Crystal & Space group & Case & Functional & Volume [Å³/atom] & lab value \\
\hline
gallium tin oxide (Ga₄SnO₈) & C2/m & - & MACE-MPA-0 (machine-learned potential) & 12.0 & - \\
Pt₂Cu₃ intermetallic & R3̄m & +2% biaxial strain in the (11-20) plane & MEAM (force field) & 13.7 & - \\
potassium cobalt nickel fluoride (K₂CoNiF₆) & P4/mmm & +1% biaxial strain in the (001) plane & MACE-MPA-0 (machine-learned potential) & 14.1 & - \\
NbWSe₃Te & P3m1 & +2% biaxial strain in the (0001) plane & rev-vdW-DF2 & 23.0 & - \\
Ag₆CTe & P6̄m2 & - & PET-OMAD-S (machine-learned potential) & 18.5 & - \\
barium lead zirconium oxide (BaPbZr₂O₆) & Pm & - & PBE & 15.1 & - \\
scandium aluminum oxide (ScAlO₃) & C2/m & -1.6% biaxial strain in the (001) plane & PBEsol & 11.0 & unstrained ScAlO3 (Pnma): volume 9.30 Å³/atom (diffraction) \\
Fe₂Co₂PtNi intermetallic & Amm2 & -2% biaxial strain in the (001) plane & MACE-MPA-0 (machine-learned potential) & 12.2 & - \\
sodium iron oxide (NaFe₅O₈) & R3̄m & - & PBE+U & 11.1 & - \\
PtPdCo2Si4 & Pm & -2% uniaxial strain along [010] & MACE-MPA-0 (machine-learned potential) & 13.2 & - \\
ordered InP₀.₅As₀.₅ & I4̄2d & - & GFN1-xTB (tight binding) & 27.2 & - \\
tin fluoride (SnF₄) & I4/mmm & +1.6% biaxial strain in the (001) plane & PET-OMAD-S+D3(BJ) (machine-learned potential) & 13.6 & unstrained SnF4 (I4/mmm): volume 13.01 Å³/atom (diffraction) \\
ordered Mo₀.₅W₀.₅N & P6̄m2 & P-6m2 order with 8% unlike pairs & SevenNet-l3i5 (machine-learned potential) & 10.4 & - \\
TaWCo₆ intermetallic & P6̄m2 & - & LDA & 11.1 & - \\
sodium magnesium arsenide (NaMgAs) & P4/nmm & at 1 GPa & PBEsol & 22.1 & NaMgAs (P4/nmm) at ambient pressure: volume 23.18 Å³/atom (diffraction) \\
AgCu₂Sn intermetallic & P6̄m2 & - & PBEsol & 16.2 & - \\
CuSbTe2 & R-3m & - & r2SCAN+SOC & 25.7 & - \\
indium aluminum fluoride (InAl₂F₉) & P4/mmm & - & PBEsol & 14.0 & - \\
sodium bismuth sulfide (NaBiS₂) & R3̄m & - & revPBE & 25.6 & - \\
Fe₁₅Co intermetallic & Pm3̄m & -1% uniaxial strain along [001] & PBEsol & 10.9 & - \\
Sr2PbO4-type Cd₂SnO₄ & - & - & PBEsol & 12.7 & volume 12.51 Å³/atom (diffraction) \\
rubidium silver titanium fluoride (Rb₂AgTiF₆) & Fm3̄m & - & PBE & 17.6 & - \\
niobium selenide (Nb₂Se₅) & I4/mmm & at 4 GPa & PBEsol & 34.3 & - \\
BaB₂ZrO₆ & R3̄ & - & MACE-MPA-0 (machine-learned potential) & 13.7 & BaB2ZrO6 (R3c): volume 13.07 Å³/atom (diffraction) \\